compound & symmetry & system & experimental value & functional & remark & result \\
\hline
Sc2Mn2CoAl & C2/m & - & - & DFT-r2SCAN & doubtful: it includes the strain energy of another functional's geometry & enthalpy of formation -0.19 eV atom⁻¹ \\
SnGeSSe & P21/m & two-dimensional structure, thickness of 2 layers & - & HSE06@PBE & - & calculated direct band gap 1.620 eV \\
delafossite ScAgO2 & R-3m & - & a = 3.211, c = 18.538 Å (3-layer polytype, powder) & DFT-HSE06 & - & a-axis lattice constant 3.224 Å; length of lattice vector c 18.57 Å; crystal density 5.508 g/cc; average nearest-neighbour interatomic distance 2.087 Å; mean interatomic distance between silver and its 2 nearest neighbouring atoms 2.075 Å \\
In2S3 & Cm & - & In2S3 (R-3c): volume 21.83 Å³/atom (diffraction) & r²SCAN+D3(BJ) & - & atomic volume 22.8 Å³ per atom \\
SiTe & Cmc21 & two-dimensional structure, 1 monolayer & - & r²SCAN+D3(BJ) & - & ionization energy 4.61 eV \\
Nb5Si3 & I4/mcm & - & - & DFT-r2SCAN & - & mean density of states in a window of roughly ±0.4 eV centred on E_F 0.384 states/eV per atom \\
TaPt2SSe5 & Cm & - & - & HSE06+D3(BJ) & - & mean density of states in a window of roughly ±0.2 eV centred on E_F 0.303 states/eV per atom \\
PdGeTe & P213 & Ge_Pd⁰, 24-atom supercell, elemental reference states & - & DFT-HSE06 & doubtful: it includes the strain energy of another functional's geometry & defect formation energy 1.60 eV \\
Pd3Ni3In14 & R3m & Co_Ni, 1 of 6 replaced & - & DFT-r2SCAN & - & substitution energy 0.82 eV \\
Pb2Cd2S3Se & R-3m & Te_Se, 1 of 4 replaced & - & DFT (LDA) & - & substitution energy 0.65 eV \\
BaOsO3 & Pm-3m & neutral Os vacancy, 35-atom cell & - & HISS & - & total magnetic moment per cell 16 μ_B; maximum site-projected spin moment 1.403 μ_B \\
monoclinic Ga2S3 & - & Se_Ga (site 2 of 2), 8.33% Se-doped & undoped Ga2S3 (Cc): band gap 3.4 eV & DD-r²SCANH & - & calculated largest spacing between adjacent energy levels near the Fermi level 1.359 eV; calculated occupied-unoccupied gap 1.294 eV; total magnetic moment per cell 1 μ_B; maximum site-projected spin moment 0.329 μ_B \\
InGaO3 & P61 & - & - & DFT-PBEsol & - & median photon energy hν for optical transitions 7.967 eV \\
MgZn2O3(10-10) surface & P-3m1 & film thickness 10.4 Å & - & rigid-ion Morse (force field) & - & surface energy 2.81 J m⁻² \\
KTaO3 & C2/m & Zr_Ta, 1 of 6 replaced & undoped KTaO3 (perovskite, Pm-3m): band gap 3.5 eV & SOGGA11-X & doubtful & calculated largest spacing between adjacent energy levels near the Fermi level 4.942 eV \\
ZrSbSe(100) surface & Immm & film thickness 3.8 Å & - & DFT-HSE06 & doubtful: it includes the strain energy of another functional's geometry & surface energy 0.86 J m⁻² \\